Calculated properties

| formula | symmetry | system | observed | functional | remark | result |
|---|---|---|---|---|---|---|
| BiAgSrBa | F-43m | +4.5% biaxial strain parallel to (111) | - | GGA-PBEsol | - | cell volume per atom 35.3 Å³/atom |
| InAl3Si2S2 | C2 | - | - | GGA-PBEsol | - | conduction-band effective mass 0.41 mₑ |
| ZnGePAs | Cc | - | - | CAM-B3LYP | - | cell volume per atom 21.4 Å³/atom |
| zinc-blende CdSe | F-43m | -3% biaxial strain in the (110) plane | unstrained CdSe (sphalerite, F-43m): band gap = 1.7 eV (300 K, direct) | mBJ | - | computed minimum direct band gap 1.812 eV |
| SnAg2Cl6 | R-3 | - | - | r²SCAN | - | ε_s 5.9 |
| Ta3AsP2 | P-6m2 | - | - | HSE | - | computed band-gap energy 0.00 eV |
| CaPbS2 | R-3m | - | - | GGA-PBEsol | - | conduction-band effective mass 0.26 mₑ |
| L12 Ni3Ge | Pm-3m | -3% biaxial strain parallel to (111) | - | GGA-PBEsol | - | lowest ω_opt(Γ) (< 0 if imaginary) 165.0 1/cm |
| MgIr3 | Imm2 | -2.25% biaxial strain in the (001) plane | - | PET-OMat-S (machine-learned potential) | - | cell volume per atom 14.3 Å³/atom |
| Ge5SiC2 | R3m | - | - | GGA-PBEsol | - | density of electronic states g(E) within roughly 0.2 eV on either side of the Fermi level 0.118 states/eV per atom |
| RhIrBaC2 | I-4m2 | in the unit cell of BaIrRhB2 | - | LDA (VWN) | - | computed band-gap energy 0.00 eV |
| SbTlF6 | R-3 | - | - | GGA-PBEsol | doubtful | lowest ω_opt(Γ) (< 0 if imaginary) 26.52 1/cm |
| 3R-tantalum disulfide | - | +1% biaxial strain parallel to (0001) | unstrained TaS2 (2H, P63/mmc): highest zone-centre phonon = 404 cm⁻¹ (single crystal, 300 K, Raman spectroscopy) | HSE06+D3(BJ) | without LO-TO splitting | highest phonon wavenumber at q = 0 (without LO–TO splitting) 421 1/cm |
| Ag2CaSeTe | P3m1 | - | - | r²SCAN | without LO-TO splitting | highest phonon wavenumber at q = 0 (without LO–TO splitting) 183 1/cm |
| MoTiCN | P-3m1 | - | - | optB88-vdW | - | density of electronic states g(E) within roughly 0.2 eV on either side of the Fermi level 0.592 states/eV per atom |
| TiSi2C3 | P3m1 | - | - | r²SCAN | without LO-TO splitting | highest phonon wavenumber at q = 0 (without LO–TO splitting) 893 1/cm |